When BaCaFeNbO₆ [F4̄3m, No. 216] is calculated with MACE-MPA-0 (machine-learned potential) (remark: without LO-TO splitting), the highest optical phonon frequency at Γ is 766 cm^-1.
When Li2MnF6 [P-31m] is calculated with PBE, the net magnetization is 0.33 μB per atom.
We ran PBE+D3(BJ) on HfSTe [P3m1, No. 156] (+1% uniaxial strain parallel to [112̄0]) and found that its lattice constant a is 3.739 Å, its c lattice constant is 6.230 Å, its density ρ is 7.401 g/cm³, its average nearest-neighbor distance is 2.645 Å, its shortest center-to-vertex distance in the S coordination polyhedron is 2.529 Å and its longest S–neighbour distance in the first coordination sphere is 2.534 Å.
We ran PBEsol on strontium ruthenium tin oxide (Sr₂RuSnO₆) [I4/m, No. 87] (+0.8% uniaxial strain parallel to [001]) and found that its net magnetization is 0.20 μB per atom.
When ordered Cd₀.₅Zn₀.₅MnTe₂ [Cm, No. 8] (-1% (001) biaxial strain) is calculated with MACE-MPA-0 (machine-learned potential), the average volume per atom is 32.8 Å³/atom.
We ran MACE-MPA-0 (machine-learned potential) on ordered Ta₀.₅Nb₀.₅N [I4₁/amd, No. 141] and found that its average volume per atom is 11.1 Å³/atom.
When TiTaNbAl9 [Fmm2] is calculated with r²SCAN (remark: doubtful: it includes the strain energy of another functional's geometry), the ΔHf is -0.43 eV atom⁻¹.
When indium selenide bromide [Pnma, No. 62] is calculated with MACE-MPA-0+D3(BJ) (machine-learned potential), the ΔHf is -0.74 eV atom⁻¹.
When niccolite (nickel arsenide) (under 10 GPa) is calculated with revPBE, the N(E) within ~0.2 eV of EF is 0.532 states/eV per atom and the avg. Fermi velocity vF is 5.592 10⁵ m/s.
We ran r²SCAN on C54 titanium disilicide (+3% (010) biaxial strain) and found that its average volume per atom is 14.8 Å³/atom. In experiments on unstrained TiSi2 (Fddd), the volume is 14.14 Å³/atom (diffraction).
When barium titanium zirconium oxide (Ba₃Ti₂ZrO₉) [Cmmm, No. 65] is calculated with PBE, the calculated energy band gap is 2.04 eV.
When LaBi₂O₄Cl [P4/mmm, No. 123] is calculated with PBEsol+D3(BJ) (remark: without LO-TO splitting), the highest optical phonon frequency at Γ is 525 cm^-1.
We ran GFN1-xTB (tight binding) on wurtzite CuI [P63mc] (+2% uniaxial strain along [0001]) and found that its strain energy is 2.495 meV atom⁻¹ and its σ (uniaxial, tension positive) is 1.356 GPa.
When cesium platinum carbide (Cs₂PtC₂) [P3̄m1, No. 164] (+4.5% uniaxial strain parallel to [0001]) is calculated with PBE, the calculated energy band gap is 1.66 eV.
We ran MS2 on a freestanding sheet of zirconium tin sulfide (ZrSnS₄) and found that its ionization potential is 6.85 eV.
When Ge5SiN8 [I-4] (-1.2% biaxial strain in the (001) plane) is calculated with LDA (remark: doubtful), the mh* (harmonic average over directions) is 1.408 m0.
When tantalum niobium vanadium oxide (TaNb₂VO₁₀) [Pm, No. 6] (-1.5% uniaxial strain parallel to [100]) is calculated with PBEsol, the calculated minimum vertical band gap is 1.747 eV.
We ran PBEsol on yttrium scandium indium nitride (YSc₂In₂N₅) [Cm, No. 8] and found that its energy per atom referenced to the C2/m atomic arrangement is 6.953 meV atom⁻¹.
We ran PBEsol on Zr₂Ni₈AgGa intermetallic [R3m, No. 160] (under biaxial strain of -3% in the (0001) plane, other dimensions fixed) and found that its N(E) within ~0.4 eV of EF is 0.726 states/eV per atom.
We ran PBEsol on smithsonite (ZnCO3) [R-3c] (+1.5% uniaxial strain along [1-100]) and found that its strain energy is 1.126 meV atom⁻¹ and its σ (uniaxial, tension positive) is 2.767 GPa.
We ran LDA on w-boron nitride [P6₃mc, No. 186] and found that its calculated minimum vertical band gap is 8.295 eV. In the lab, BN (hexagonal (layered), P63/mmc) shows a smallest direct gap of 6.42 eV (film, 300 K, photocurrent excitation spectroscopy).
When Ni₂AuIn₃ intermetallic [Cmmm, No. 65] is calculated with PET-OMat-S (machine-learned potential), the frequency of the lowest Γ-point optical mode (negative values denote imaginary frequencies) is 56.65 cm^-1.
We ran PBEsol on lead zirconium tin oxide (Pb₂ZrSnO₆) [R3m, No. 160] and found that its average volume per atom is 14.2 Å³/atom.
When CoNiCu₂ intermetallic [P3m1, No. 156] (-1% (0001) biaxial strain) is calculated with PBE, the lattice constant a is 2.490 Å, the c lattice constant is 8.397 Å, the density ρ is 9.014 g/cm³, the average nearest-neighbor distance is 2.474 Å, the shortest center-to-vertex distance in the Ni coordination polyhedron is 2.458 Å and the longest Ni–neighbour distance in the first coordination sphere is 2.559 Å.